Simulation summary

[r2SCAN0] rhombohedral SnB2ZrO6 (R-3, no. 148): calculated minimum vertical band gap = 5.684 eV
[rSCAN] BaSrZr2O6 (Imm2), -1% uniaxial strain along [100]: strain energy per atom = 1.155 meV per atom, uniaxial stress (+ tensile, − compressive) = -2.372 GPa
[PBEsol] trigonal ordered Sc0.25In0.25Al0.5N (P3m1, no. 156), -2% uniaxial strain along [0001]: lowest optical-branch frequency at the BZ center (negative for an imaginary mode) = 86.67 1/cm, average electronic part of the relative permittivity = 5.911, polarization-averaged long-wavelength refractive index = 2.431
[MACE-MPA-0 (machine-learned potential)] orthorhombic Bi2Se3, +1.5% biaxial strain in the (001) plane: atomic volume = 30.6 Å3/atom; vs lab value: unstrained Bi2Se3 (Pnma): volume 28.11 Å³/atom (diffraction)